| crystal | space group | functional | volume [Å3/atom] | experiment |
|---|---|---|---|---|
| rock-salt HfN | Fm-3m | PBE+SOC | 11.7 | volume = 11.53 Å³/atom (diffraction) |